Calculations on CuAl3As2Te2 (#115) with GGA-PBEsol (remark: without LO-TO splitting) yield a top optical phonon of 370 cm-1.
With HSE06 hybrid DFT, we obtain for BaCdO2 (#152) a theoretical band gap of 3.01 eV.
With r2SCAN meta-GGA, we obtain for Fe2NiSi (F-43m) an energy of formation of -0.30 eV/atom.
With LDA (VWN), we obtain for Hf2ZrAlC4 (Pmmm) a density of states within about 0.2 eV of the Fermi level of 0.390 states/eV per atom.
Calculations on Be3N2 (beryllium nitride) (#194) (under biaxial strain of -1.2% in the (0001) plane) with TM yield an energy relative to the unstrained cell of 3.879 meV/atom and a mean in-plane stress, positive in tension of -7.523 GPa.
Calculations on ScTiCu4GeAl (#123) with DFT-LDA (remark: doubtful: it includes the strain energy of another functional's geometry) yield an energy of formation of -0.35 eV/atom.
With PET-OMat-S+D3(BJ) (machine-learned potential), we obtain for ZrSiC2 (#156) a bulk modulus of 150 GPa.
Calculations on Ti2Pt (#139) with PET-OMat-S (machine-learned potential) yield a volume of 16.0 Å³/atom.
As measured, Rh (Fm-3m) has a volume of 13.75 Å³/atom (diffraction). With r2SCAN-L, we obtain for face-centered cubic rhodium a volume of 14.0 Å³/atom.
With SevenNet-l3i5+D3(BJ) (machine-learned potential), we obtain for CaIn2O4 (calcium indate) (#63) (under biaxial strain of +1.5% in the (100) plane) (remark: without LO-TO splitting) a top optical phonon of 580 cm-1.
With PET-MAD-S 1.6 (machine-learned potential), we obtain for CuAu-ordered AlGaN2 (P-4m2) a mean lattice thermal conductivity at 300 K of 145.2 W/(m K), a lattice thermal conductivity across the c axis at 300 K of 159.6 W/(m K), a lattice thermal conductivity along the c axis at 300 K of 116.2 W/(m K) and a mean lattice thermal conductivity at 300 K with a single isotope of each element of 155.2 W/(m K).
Calculations on RbKAlF5 (#47) ([010]–[100] shear strain: +4.5%) with HSE06 hybrid DFT yield a theoretical smallest direct gap of 8.505 eV.
With HSE06 hybrid DFT, we obtain for AgAlS2 (P3m1) (+0.5% biaxial strain in the (10-10) plane) (remark: without LO-TO splitting) a top optical phonon of 446 cm-1.
Calculations on Ag3Au3Zn4 (C2/m) with GGA-PBEsol yield an energy of formation of -0.16 eV/atom.
With r2SCAN meta-GGA, we obtain for Cs2SnSe3 (#63) a mean electron mass of 0.77 m_e.
Calculations on RbCuSeTe2 (#15) (in the RbAuSeTe2 lattice) with GGA-PBEsol yield a lowest optical phonon at the zone centre (negative if imaginary) of 15.88 cm⁻¹.
Calculations on GaAl2P3 (#156) (+1% uniaxial deformation along [0001]) with PET-OMAD-S+D3(BJ) (machine-learned potential) yield a mean lattice thermal conductivity at 300 K of 43.29 W/(m K), a lattice thermal conductivity across the c axis at 300 K of 48.44 W/(m K), a lattice thermal conductivity along the c axis at 300 K of 33.00 W/(m K) and a mean lattice thermal conductivity at 300 K with a single isotope of each element of 44.30 W/(m K).
With GGA-PBEsol, we obtain for Sc2GaN3 (#10) a mean distance from the Ga site to its 6 nearest neighbours of 2.194 Å.
With PET-OMAD-S (machine-learned potential), we obtain for LaPd2Sb (#166) a bulk modulus of 89 GPa.
With r2SCAN meta-GGA, we obtain for BaAlSiN3 (P21) (remark: without LO-TO splitting) a top optical phonon of 940 cm-1.
With HSE06 hybrid DFT, we obtain for Be2HgZnS4 (#8) (in the Be2HgZnSe4 lattice) a theoretical smallest direct gap of 2.358 eV.
Calculations on TiFeNiAl (#216) with WC yield a net moment of 0.11 μB/atom.
With PET-OMAD-S (machine-learned potential), we obtain for Zr4GeC2As (P-6m2) a lowest optical phonon at the zone centre (negative if imaginary) of 90.87 cm⁻¹.
Calculations on Ga2Al5As2Sb5 (#160) with HSE06 hybrid DFT yield a theoretical band gap of 0.98 eV.
Calculations on BaB2HfO6 (#148) (+2% uniaxial deformation along [11-20]) with GGA-PBEsol yield an energy relative to the unstrained cell of 2.758 meV/atom and a uniaxial stress, positive in tension of 3.507 GPa.
Calculations on Zn5S3SeTe (#160) with r2SCAN meta-GGA yield a lowest optical phonon at the zone centre (negative if imaginary) of 37.02 cm⁻¹.
Calculations on Sc4PAs3 (Cmmm) (+3% uniaxial strain along [010], other dimensions held) with r2SCAN meta-GGA (remark: without LO-TO splitting) yield a top optical phonon of 291 cm-1.
Calculations on TiPtAuAg (I-4m2) with SG4 yield a resistivity times mean free path, ρλ (in the basal plane) of 21.18 10⁻¹⁶ Ω m² and a resistivity times mean free path, ρλ (along c) of 32.97 10⁻¹⁶ Ω m².
With r2SCAN meta-GGA, we obtain for YCu4Zn2 (#139) (under biaxial strain of +1.5% in the (001) plane) a theoretical band gap of 0.00 eV.
With HSE06+D3(BJ), we obtain for C2HgN2 (I-42d) (at 2 GPa) a theoretical smallest direct gap of 6.181 eV.
Calculations on YZrAg4 (#65) with GGA-PBEsol yield a phonon-limited resistivity at 300 K of 23.8 μΩ cm.
Calculations on HfZrTiN3 (#156) with GGA-PBEsol yield a bulk modulus of 276 GPa.